Crystal  Space group  experiment  Theory  Result
BMnO3  R-3, No. 148  -  r²SCAN+U  ρ_calc 4.12 g/cc
rock-salt TaC  Fm-3m  volume = 11.04 Å³/atom (diffraction)  r2SCAN  volume per atom 11.1 Å3/atom
FeS2O6F2  P-1  -  PBEsol+U+V (U and V by linear response)  maximum local magnetic moment (PBEsol+U+V) 3.50 μ_B
B6Co8Nb2Ni13  Fm-3m, No. 225  -  PBEsol  ρ_calc 8.83 g/cc; density of states at the Fermi energy 0.77 per eV per atom
K5V10O4F17  Cmmm  -  r²SCAN+U  magnetic moment 0.00 Bohr magnetons per atom
LiMgAlF6  P312  -  HSE06  calculated minimum direct energy gap 10.20 eV; ρ_calc 3.28 g/cc; signed distance to the hull of all other phases (positive above) 40 meV/atom
N2Te2U3  I4/mmm, No. 139  -  PBE  ρ_calc 11.08 g/cc; signed distance to the hull of all other phases (positive above) 45 meV/atom; cohesive energy (E_coh) 5.94 eV atom⁻¹; density of states at the Fermi energy 1.87 per eV per atom
Cl3CrK  Cc, No. 9  -  r²SCAN+U+rVV10  maximal altermagnetic spin-splitting energy 0.17 eV; average AM spin splitting 0.061 eV; altermagnetic (AM) stabilisation energy ΔE = min(E_non-AM) − min(E_AM) 14.7 meV per magnetic atom